Computed values

Heusler-type Mn₃Si by DFT-PBEsol (remark: doubtful) -> density of states within about 0.2 eV of the Fermi level 0.931 states/eV per atom, mean Fermi velocity 1.799 10⁵ m/s, spin polarisation near the Fermi level 75.87 %, largest spin moment on one atom 2.240 μB; vs measured: ordered moment 0.19 μB (single crystal, for Mn, single-crystal neutron diffraction)
GeSiN2O (P1), P1 order with 64% unlike pairs by MACE-MPA-0 (machine-learned potential) -> volume 13 Å³/atom
SnGe8Si (Cm), -1.5% biaxial strain in the (001) plane by DFT-PBEsol -> longest distance from Sn to its first shell of neighbours 2.622 Å, strain normal to the (001) plane 0.957 %
CdSn2GeO4 (Cm) by rev-vdW-DF2 -> lattice constant a 4.905 Å, lattice constant b 4.652 Å, lattice constant c 11.31 Å, density 6.340 g/cm³, mean distance to the nearest neighbour 2.106 Å, β of the conventional cell 99.22 °
ZrSSe (P3m1, No. 156) by DFT-HSE06 -> calculated band gap 1.1 eV; vs measured: ZrSSe (alloy, P-3m1): band gap 1.32 eV (optical absorption)
InLiO (P4/mmm), +4.5% biaxial strain in the (110) plane, other dimensions held by rSCAN -> calculated band gap 0.0 eV
CsCl-type NbRu by revPBE -> density of states within about 0.2 eV of the Fermi level 1.670 states/eV per atom, mean Fermi velocity 3.063 10⁵ m/s
Li₂TaNbS₆ (R3, No. 146), (0001)-plane biaxial strain: -1% by HSE06@PBE -> calculated band gap 1.7 eV
SbNiO₃ (P4mm, No. 99) by DFT-PBE -> calculated band gap 0.0 eV
GeSi2N4 (Cc), +2% biaxial strain in the (001) plane, other dimensions held by HSE06@PBE -> calculated band gap 4.3 eV
CuC₂N₂Se₂, 2D slab, cell parameters taken from CuC₂N₂S₂ by PW91 -> density of states within about 0.2 eV of the Fermi level 0.431 states/eV per atom
Ag₂Nb₃S₆Te (Amm2, No. 38), (001)-plane biaxial strain: -3% by PET-OMAD-S (machine-learned potential) -> energy relative to the unstrained cell 22.24 meV/atom, mean in-plane stress, positive in tension -6.559 GPa
TiO₂ (Pnma, No. 62) by DFT-PBE -> lattice constant a 5.974 Å, lattice constant b 3.772 Å, lattice constant c 9.076 Å, density 2.594 g/cm³, mean distance to the nearest neighbour 1.843 Å, shortest distance from Ti to another atom 1.787 Å; vs measured: TiO2 (rutile, P42/mnm): density 4.24 g/cm³
K₂CaZrO₄ (F-43m, No. 216) by DFT-PBE -> energy of formation -2.3 eV/atom
ordered Al₀.₅In₀.₅N (P-4m2, No. 115), cell parameters taken from ScInN₂ by GW (G₀W₀@PBEsol) -> calculated smallest direct gap 0.979 eV; vs measured: Al0.5In0.5N (alloy, wurtzite, P63mc): optical gap 2.56 eV (film, sputtered on sapphire, degenerate n-type 10^20-10^21 cm-3, Burstein-Moss shifted)
CdSc₂SnO₆ (P-3m1, No. 164) by r2SCAN+D3(BJ) -> energy of formation -2.6 eV/atom
HfNbV2O8 (P2), spins alternating (001) planes by DFT-PBE -> largest spin moment on one atom 1.159 μB, energy relative to the ferromagnetic start 119.2 meV per V atom
SnSiO4 (Cmmm), +3% biaxial strain in the (010) plane by DFT (LDA) -> calculated smallest direct gap 0.909 eV
MgHg₃Zn₂S₆ (P3m1, No. 156) by DFT-PBEsol -> calculated smallest direct gap 0.340 eV
HfTi₆C₇ (R-3m, No. 166), under 4 GPa pressure by MACE-MPA-0 (machine-learned potential) -> volume 10 Å³/atom
alpha-GeTe (R3m) by DFT-PBE -> lowest optical phonon at the zone centre (negative if imaginary) 91.11 cm⁻¹
HfTiSSe₃ (P3m1, No. 156) by LAK (remark: doubtful: it includes the strain energy of another functional's geometry) -> energy of formation -1.4 eV/atom
BaSnBr₄ (P4/nmm, No. 129) by rVV10 -> energy of formation -1.7 eV/atom
Cd₃BN₃ (P4/mmm, No. 123), uniaxial strain ε = +2% along [100] by WC -> volume 13 Å³/atom